Computed values

HSE06+D3(BJ) run on C5H5Cl3GaN (space group P21/c) finished: mean atomic volume = 14.7 Å3/atom [experiment: volume = 14.96 Å³/atom (123 K, diffraction)]
r2SCAN meta-GGA run on UCoGa5 (space group P4/mmm), +3% uniaxial strain along [001], other dimensions held finished: lowest q = 0 optical phonon frequency ν_opt (minus sign if imaginary) = 101.4 cm-1
r2SCAN meta-GGA run on hcp Ta (space group P63/mmc) (remark: without LO-TO splitting) finished: highest-frequency Γ mode without LO–TO splitting = 192 cm-1
DFT (PBEsol) run on TlScTe2O8 (space group P-3m1) (remark: doubtful) finished: conduction-band effective mass = 0.88 m0
r2SCAN meta-GGA run on intermetallic CoPd2Ni5 (space group Cmmm) finished: calculated band-gap energy = 0.00 eV
HSE06 hybrid DFT run on PbTeWO6 (space group P3) finished: calculated band-gap energy = 4.10 eV
DFT (PBEsol) run on Li2CN2 (space group I4/mmm), -0.5% biaxial strain in the (001) plane finished: length of lattice vector a = 3.640 Å, length of lattice vector c = 8.721 Å, volumetric mass density = 1.550 g/cm^3, mean nearest-neighbor separation = 1.561 Å, d_min(N–first shell) = 1.235 Å, longest N bond length in the first coordination shell = 1.235 Å [experiment: unstrained Li2CN2 (I4/mmm): a = 3.687, c = 8.668 Å (X-ray diffraction); unstrained Li2CN2 (tetragonal, I4/mmm): density = 1.51 g/cm³]
r2SCAN+D3(BJ) run on C18H16S2 (space group P21/c) finished: longest H bond length in the first coordination shell = 1.097 Å
r2SCAN+D3(BJ) run on SrAt2 (space group P-3m1) finished: hole effective mass (harmonic mean over directions) = 0.583 m0, polycrystalline shear modulus in the Voigt-Reuss-Hill approximation = 5.83 GPa, Hill Young's modulus E_H = 14.92 GPa, C11 = 23.26 GPa, C12 = 6.77 GPa
r2SCAN+D3(BJ) run on C2H6S2 (space group P212121), +3% [100]/[010] shear strain finished: conduction-band effective mass = 1.40 m0
r2SCAN+D3(BJ) run on C16H11IO (space group P1), under 2 GPa pressure finished: mean atomic volume = 9.5 Å3/atom
PET-OMat-S (machine-learned potential) run on NiCrYBaO5 (space group P4mm) finished: polycrystalline shear modulus in the Voigt-Reuss-Hill approximation = 62.30 GPa, Hill Young's modulus E_H = 161.3 GPa, C11 = 252.5 GPa, C12 = 134.8 GPa, C13 = 62.00 GPa, C33 = 191.5 GPa